* LiCaBN2 (P4/nmm): r2SCAN+rVV10 formation energy per atom -1.21 eV/atom
* Pb4Fe5O11 (I-4): r2SCAN+U formation energy per atom -1.39 eV/atom
* PbNi3Mn4O12 (Im-3, cubic): DFT (r2SCAN) maximum local magnetic moment 2.47 μB
* TlNi3AlO8 (R-3m, rhombohedral): DFT (r2SCAN) volumetric mass density 4.89 g/cc, E_compound − E_competing phases 29 meV/atom, cohesive energy per atom 4.64 eV/atom
* Ge2RuI6 (C2/m, monoclinic): r2SCAN+rVV10, under hydrostatic pressure bulk modulus from hydrostatic compression 17 GPa
* LiBiP2O7 (C2, monoclinic): DFT (r2SCAN) volume 12.2 Å³/atom
* Cs2TlNiO4 (P-1, triclinic): r2SCAN+U volume 26.1 Å³/atom
* KCuFe2S4 (I-4m2, tetragonal): DFT (r2SCAN) volumetric mass density 3.51 g/cc, E_compound − E_competing phases 32 meV/atom, cohesive energy per atom 4.00 eV/atom
* CsScF4 (P4/mbm, tetragonal): r2SCAN+rVV10 net magnetic moment μ 0.00 μ_B/atom
* TbPtIn (P-62m, hexagonal): DFT (PBE) volumetric mass density 11.70 g/cc, E_compound − E_competing phases -66 meV/atom, N(EF) 0.85 per eV per atom
* LiOH (P4/nmm, tetragonal): r2SCAN+rVV10 volumetric mass density 1.56 g/cc, E_compound − E_competing phases 7 meV/atom, cohesive energy per atom 3.93 eV/atom [experimental value: density 1.45 g/cm³ (298 K), cohesive energy 1111.1 kJ/mol, or 3.8387 eV per atom (standard enthalpy of atomisation at 298 K)]
* RhPb (P6_3/mmc, hexagonal): DFT (r2SCAN) bulk modulus B0 125 GPa
* Li2SiAs2 (P-4m2, tetragonal): DFT (r2SCAN) formation energy per atom -0.35 eV/atom
* vacancy-ordered double perovskite Cs2TeBr6: HSEsol calculated Eg (direct) 2.86 eV, calculated SOC-corrected band gap 2.49 eV, volumetric mass density 4.48 g/cc, E_compound − E_competing phases -102 meV/atom [experimental value: optical gap 1.9 eV (powder, absorption edge)]
* NaAuBr4 (P-1, triclinic): hybrid DFT (HSE06) calculated energy band gap 1.89 eV
* RaBaPo2 (P-3m1, trigonal): DFT (r2SCAN) formation energy per atom -1.76 eV/atom
* RbCdBr3 (Pm-3m, cubic): r2SCAN+rVV10 net magnetic moment μ 0.00 μ_B/atom
* CuAl2Se3Br (Cm, monoclinic): hybrid DFT (HSE06) calculated energy band gap 2.46 eV
* Ho2LuAlS6 (R3, rhombohedral): r2SCAN+rVV10 formation energy per atom -2.04 eV/atom
* Cs3InBr6 (P2_1/c, monoclinic): DFT (PBE) net magnetic moment μ 0.00 μ_B/atom
* FeB2O4 (P-1, triclinic): PBE0 bandgap calculated with the PBE0 hybrid functional 4.79 eV
* Ca2Ir2Si (C2/c, monoclinic): DFT (r2SCAN) volumetric mass density 8.11 g/cc, E_compound − E_competing phases -70 meV/atom, cohesive energy per atom 5.42 eV/atom, N(EF) 0.23 per eV per atom
* CrO3 (Ama2, orthorhombic): hybrid DFT (HSE06) calculated energy band gap 3.41 eV [experimental value: optical gap 2.0 eV (crystalline)]
* Bi2Zn3Te6 (P31m, trigonal): r2SCAN+D4 volume 31.9 Å³/atom